Calculated properties

r2SCAN meta-GGA predicts that Co9NbTa2 in P4/mmm (P = 5 GPa) has a density of electronic states g(E) within roughly 0.4 eV on either side of the Fermi level of 0.945 states/eV per atom.
SevenNet-0 (machine-learned potential) gives ScIn4GaN6 in P3m1 a V/N of 15 Å3/atom.
PET-OMAD-S (machine-learned potential) gives Zn3GeSSe2Te in Pm a lowest zone-center optical phonon frequency (negative if imaginary) of 42.55 1/cm.
DFT (PBE) gives MnS in Cmc2_1 a unit-cell parameter a of 3.901 angstrom, a lattice constant b of 6.631 angstrom, a unit-cell parameter c of 6.402 angstrom, a mass per unit volume of 3.489 g/cm^3 and a mean nearest-neighbor separation of 2.368 angstrom. Experiment gives MnS (alabandite, Fm-3m) a density of 4.05 g/cm³ (given as specific gravity, natural mineral).
rev-vdW-DF2 predicts that SnGeS2 in Pmn2_1 has a directionally averaged hole effective mass (harmonic mean) of 0.319 m0.
r2SCAN meta-GGA predicts that NbTa2VS8 in Pmmm has a total magnetic moment per atom of 0.2 μB per atom.
revPBE gives Ge-IV a density of electronic states g(E) within roughly 0.2 eV on either side of the Fermi level of 0.195 states/eV per atom.
HSE06@PBE predicts that Zr2PbSrO6 in P4/mmm has a calculated bandgap of 4.5 eV.
HSE06 hybrid DFT predicts that a 2D slab of GeSb2SeTe3 (isotropic in-plane strain of -1.2%) (remark: doubtful: the step to a band edge, which was taken from another method's bands, may not hold here) has an IP of 5.1 eV.
r2SCAN+rVV10 gives L11 CuNi (P = 4 GPa) an electronic DOS g(EF) of 0.728 states/eV per atom and an avg. Fermi velocity vF of 4.161 10⁵ m/s.
PET-OMAD-S (machine-learned potential) gives WTiSi4 in F222 (-0.8% biaxial strain parallel to (001)) a V/N of 13 Å3/atom.
DFT (PBEsol) gives SnGaAg2Cu4 in Amm2 (+2% biaxial strain parallel to (010)) a density of electronic states g(E) within roughly 0.2 eV on either side of the Fermi level of 0.272 states/eV per atom, a strain energy per atom of 2.348 meV atom⁻¹ and an average in-plane stress (tensile positive) of 0.877 GPa.
PET-OMat-S (machine-learned potential) predicts that WHfC2 in P3m1 has a V/N of 14 Å3/atom.
DFT (PBE) gives Nb2CN in Imma a density of electronic states g(E) within roughly 0.4 eV on either side of the Fermi level of 0.373 states/eV per atom and an energy relative to the ordered P4/mmm structure of -18.29 meV atom⁻¹.
DFT-LDA gives CrLiO2 in C2/m a mass per unit volume of 4.684 g/cm^3, a mean nearest-neighbor separation of 1.971 angstrom, a unit-cell parameter a of 4.740 angstrom, a lattice constant b of 2.867 angstrom, a unit-cell parameter c of 5.009 angstrom and a β angle of the conventional unit cell of 108.7 degrees.
PBE+U predicts that MnPbNaF6 in P321 has a formation energy per atom of -2.8 eV per atom.
DFT (PBEsol) predicts that PbCsBr2I in P4/mmm ([110] axis strained uniaxially by -1.6%) has a lowest zone-center optical phonon frequency (negative if imaginary) of -30.94 1/cm.
DFT (PBEsol) predicts that B2 AlNi (+1% biaxial strain parallel to (001)) has a V/N of 12 Å3/atom. In the lab, unstrained AlNi (Pm-3m) shows a volume of 11.96 Å³/atom (diffraction).
MACE-MPA-0 (machine-learned potential) predicts that V2TiHfO8 in Cmm2 (ε = +2.4% along [100], all other strain components zero) has a strain energy per atom of 6.154 meV atom⁻¹ and an applied uniaxial stress (σ > 0 for tension) of 7.120 GPa.
DFT (PBE) gives a 2D slab of BiHfCl a density of electronic states g(E) within roughly 0.2 eV on either side of the Fermi level of 0.594 states/eV per atom.
rSCAN predicts that Ge3Sn3N8 in R-3m (-1% biaxial strain in the (11-20) plane) has a conduction-band effective mass of 0.17 m0.
DFT (PBE) gives NiAs-type PtSb in P6_3/mmc (under biaxial strain of +2% in the (11-20) plane, other dimensions fixed) a mean nearest-neighbor separation of 2.830 angstrom, a minimum distance from Sb to its nearest neighbors of 2.836 angstrom and a maximum first-shell Sb–neighbour separation r_max of 2.849 angstrom.
PBE+U predicts that Ga3CoMgO7 in Cmme has a V/N of 13 Å3/atom.
rev-vdW-DF2 gives MoSnSe4 in P-3m1 (at the lattice parameters of SnMoS4) (remark: doubtful) a density of electronic states g(E) within roughly 0.2 eV on either side of the Fermi level of 0.224 states/eV per atom.